First-principles data

With r2SCAN+rVV10, we obtain for UIrSi in Pnma an incompressibility of 169 GPa.
With r2SCAN+U, we obtain for Li3Ni4SbO8 in C2/m, #12 an incompressibility of 141 GPa.
With the study of doping limits (r2SCAN+rVV10, against HSE06's band edges), we obtain for Rb2MgSiTe4 in I-42m, #121 a p-type doping limit above the VBM of 0.19 eV, a depth of the n-type pinning level below the bottom of the conduction band of 0.50 eV and a higher of the two doping limits, each measured into the gap from its band edge of 0.50 eV.
With an estimate of Ce³⁺'s light (PBEsol ΔSCF and a learned potential's force constants, scaled to measurement), we obtain for strontium hafnate in R-3, #148 an estimated Ce³⁺ 5d–4f photoluminescence (PL) energy of 3.36 eV.
Calculations on Lu(SH)S in Cmc2_1, #36 with vdW-DF3-opt2 yield a volume of 21 Å^3/atom.
With r2SCAN+U, we obtain for Li4Fe5Ti2O12 in P2_1, #4 a net magnetic moment μ of 0.0 μ_B/atom.
Calculations on the (132) surface of Mg3RhIn in Cmcm with r2SCAN yield an E_surf of 1.1 J m-2.
With r2SCAN+U, we obtain for Li2MnW2O8 in P-1 a formation energy of -2.3 eV atom⁻¹.
With r2SCAN, we obtain for Li5InSn(11-20) in R3m, #160 an E_surf of 0.7 J m-2.
Calculations on Ti8O9(11-1) in C2/m, #12 with r2SCAN (remark: perhaps lowered by a distortion) yield an E_surf of 1.3 J m-2.
Calculations on RaSc2O4 in Pnma, #62 with r2SCAN yield a net magnetic moment μ of 0.0 μ_B/atom.
With r2SCAN, we obtain for CaYIn6 in P4/mmm a surface energy γ of the lowest-energy face in its most stable termination of 0.39 J m-2 and a work function ϕ of the energetically favoured termination of the easiest-to-form crystal face of 4.15 eV.
With r2SCAN, we obtain for thulium manganite in P6_3cm, #185 a mass density of 7.59 g cm⁻³ and a formation energy with respect to competing phases of -41 meV/atom.
With r2SCAN, we obtain for Mo2AlGe3 in P3212 a shear modulus of 130 GPa and a tensile modulus of 313 GPa.
Calculations on Ag2HgSiTeSe3 in Cm with the study of doping limits (r2SCAN+rVV10, against HSE06's band edges) yield a depth of the n-type pinning level below the bottom of the conduction band of 0.26 eV and a p-type doping limit above the VBM of 0.17 eV.
Calculations on InAsS3 in Cmc2_1, #36 with r2SCAN+rVV10 yield a volume of 22 Å^3/atom.
Calculations on RhSnS in P2_1/c, #14 with r2SCAN+rVV10 yield a net magnetic moment μ of 0.0 μ_B/atom.
With r2SCAN+rVV10, we obtain for Ca2Mg(CO3)3 in P-3c1, #165 a mass density of 2.86 g cm⁻³, a formation energy with respect to competing phases of 3 meV/atom and a cohesive energy of 6.07 eV atom⁻¹.
Calculations on MgGeTeO6 in P-31c, #163 with r2SCAN yield a volume of 11 Å^3/atom.
With r2SCAN, we obtain for LiRhCu2 in Cmmm, #65 a volume of 12 Å^3/atom.
Calculations on Ba2NbS4 in I4/mmm, #139 with r2SCAN yield a shear modulus of 33 GPa and a tensile modulus of 86 GPa.
Calculations on Sr2NiGa in Amm2, #38 with r2SCAN yield a shear modulus of 13 GPa and a tensile modulus of 35 GPa.
Calculations on sodium gallate in Pna2_1, #33 with HSE06 yield a net magnetic moment μ of 0.0 μ_B/atom.
Calculations on La24Ga7SbO48 in Cm, #8 with PBEsol yield a volume of 16 Å^3/atom.